We ran r2SCAN+rVV10 on trigonal Li$_{3}$LaAs$_{2}$ in P$\bar{3}$m1 and found that its formation energy is -1.18 eV per atom.

When delafossite CuGaO$_{2}$ is calculated with r2SCAN+U, the calculated band gap is 1.61 eV. Measurements on it find a band gap of 2.55 eV (powder, optical absorption).

When HoK3Si2O7 in P63/mcm, hexagonal is calculated with PBE0, of the electrons alone, at long wavelengths, the birefringence is 0.002 and the refractive index is 1.599.

When orthorhombic YCoGa$_{3}$Ge in Cmcm is calculated with DFT-r2SCAN, the logarithmic mean energy of the phonons that couple in r2SCAN is 14.3 meV and the product of λ and the phonons' mean square energy in r2SCAN is 99 meV².

When monoclinic Cu$_{2}$SiSe$_{3}$ in Cc is calculated with DFT-r2SCAN, the lattice thermal conductivity along a at 300 K by the Boltzmann equation in r2SCAN is 3.56 W/(m K), the lattice thermal conductivity along b at 300 K by the Boltzmann equation in r2SCAN is 3.61 W/(m K), the lattice thermal conductivity along c at 300 K by the Boltzmann equation in r2SCAN is 3.79 W/(m K), the free path beyond which half of the heat is carried at 300 K by the Boltzmann equation in r2SCAN is 139.5 nm, the mean lattice thermal conductivity with one isotope of each element at 300 K by the Boltzmann equation in r2SCAN is 3.63 W/(m K) and the share of the heat-carrying phonons' scattering that is by four-phonon collisions in r2SCAN at 300 K is 13.49 %.

When the (010) surface of Zr2RuGa3 in Cm is calculated with DFT-r2SCAN, the work function is 4.09 eV.

We ran DFT-r2SCAN on monoclinic NaNdFeWO$_{6}$ in P2$_{1}$ (remark: 4f moments left out; the magnetic order is undecided) and found that its net magnetic moment is 0.40 μB per atom.

We ran DFT-r2SCAN on hexagonal ThAl$_{2}$ in P6/mmm and found that its density is 6.75 g/cm³, its cohesive energy is 4.88 eV/atom and its states at Fermi level is 0.15 per eV per atom. In the lab, it shows a density of 6.85 g/cm³ (AlB2 type, powder, X-ray density).